| compound | space group | system | method | remark | result | measured |
|---|---|---|---|---|---|---|
| Sr2ZrTiO6 | #25 | - | PBE | without LO-TO splitting | highest optical phonon frequency at Γ 736 cm^-1 | - |
| Li7TaO6 | #146 | biaxially strained by +1.5% in the (0001) plane, cell otherwise fixed | PBEsol | doubtful: the differences between the cells may be largely numerical noise or rounding | electron band mass 2.38 mₑ | - |
| In2GaAlP4 | #160 | -1.2% [11-20] uniaxial strain | GFN1-xTB (tight binding) | - | atomic volume 23.8 Å3/atom | - |
| MoCr2Tl12 | Cm | - | PBE | - | largest atomic spin magnetic moment 3.300 Bohr magnetons | - |
| NbW3S7Se | #156 | - | PBE+D3(BJ) | - | D(E) averaged from about 0.4 eV below to about 0.4 eV above EF 0.189 states/eV per atom | - |
| Hg2ZnTe3 | #44 | -2.25% [100] uniaxial strain | PBE | - | lattice parameter a 4.482 Å; b-axis length 13.75 Å; cell length c 6.600 Å; density ρ 6.933 g/cm³; mean NN distance 2.742 Å; smallest first-neighbour distance of tellurium 2.677 Å | - |
| beta-tin nitride | #176 | - | r²SCAN | - | elastic constant C33 274.2 GPa; elastic constant C44 35.82 GPa | - |
| NbCo6Ge4Si2 | #187 | - | r²SCAN | - | atomic volume 12.3 Å3/atom | - |
| TiO2(B) | C2/m | +1.6% biaxial strain in the (001) plane | GFN1-xTB (tight binding) | - | atomic volume 10.8 Å3/atom | unstrained TiO2 (P42/mnm): volume = 10.41 Å³/atom (diffraction) |
| chromium nitride | #194 | - | LDA | - | D(E) averaged from about 0.2 eV below to about 0.2 eV above EF 0.650 states/eV per atom | - |
| MgSnO2 | #99 | under 6 GPa pressure | LDA | - | electron band mass 0.43 mₑ | - |
| cadmium selenite | #62 | - | PBE | - | atomic volume 14.6 Å3/atom | volume = 13.43 Å³/atom (298 K, diffraction) |
| Sn3NiTe4 | #160 | - | rev-vdW-DF2 | - | D(E) averaged from about 0.2 eV below to about 0.2 eV above EF 0.563 states/eV per atom | - |
| Mg4Zn3O7 | #166 | ordering with R-3m symmetry, 43% of pairs unlike | PBEsol | - | lattice parameter a 3.003 Å; cell length c 51.17 Å; density ρ 5.055 g/cm³; mean NN distance 2.109 Å | - |
| orthorhombic tridymite (silica) | #20 | +4.5% [010] uniaxial strain | PBEsol | doubtful | hole conductivity effective mass (directional harmonic mean) 2.354 mₑ | - |
| CoFe | #166 | - | WC | - | D(E) averaged from about 0.4 eV below to about 0.4 eV above EF 1.238 states/eV per atom; near-EF spin polarization -39.85 %; largest atomic spin magnetic moment 2.512 Bohr magnetons | Fe0.5Co0.5 (alloy): ordered moment = 2.9 μB (for Fe, neutron diffraction) |
| Mo2TiSe6 | #164 | - | rev-vdW-DF2 | - | density ρ 6.408 g/cm³; mean NN distance 2.554 Å; lattice parameter a 3.368 Å; cell length c 18.82 Å; ⟨d⟩ from the Mo site to its 6 NNs 2.566 Å | - |
| La2BiAl3O9 | #65 | - | PBE | - | electron band mass 0.69 mₑ | - |
| HfZrNb2O8 | #6 | +0.75% [001] uniaxial strain | PBE | doubtful | D(E) averaged from about 0.4 eV below to about 0.4 eV above EF 0.422 states/eV per atom | - |
| GaSbTe3 | R3m | - | r²SCAN+rVV10 | doubtful: it includes the strain energy of another functional's geometry | formation energy from the elements -0.15 eV/atom | - |
| La3FeAl2O9 | #123 | (001) plane strained biaxially by -2% | PBEsol | doubtful | net spin moment 0.16 Bohr magnetons per atom | - |
| Ge15Si | P3m1 | -2.4% biaxial strain in the (0001) plane | GFN1-xTB (tight binding) | - | energy difference ΔE with respect to the unstrained lattice 12.93 meV/atom; mean biaxial stress (tension positive) -3.676 GPa | - |
| Li2VFeS4 | #12 | - | PBEsol | - | D(E) averaged from about 0.2 eV below to about 0.2 eV above EF 0.688 states/eV per atom; near-EF spin polarization 1.52 %; largest atomic spin magnetic moment 1.056 Bohr magnetons | - |
| Cd3MnS4 | #25 | - | PBE | - | electron band mass 0.20 mₑ | - |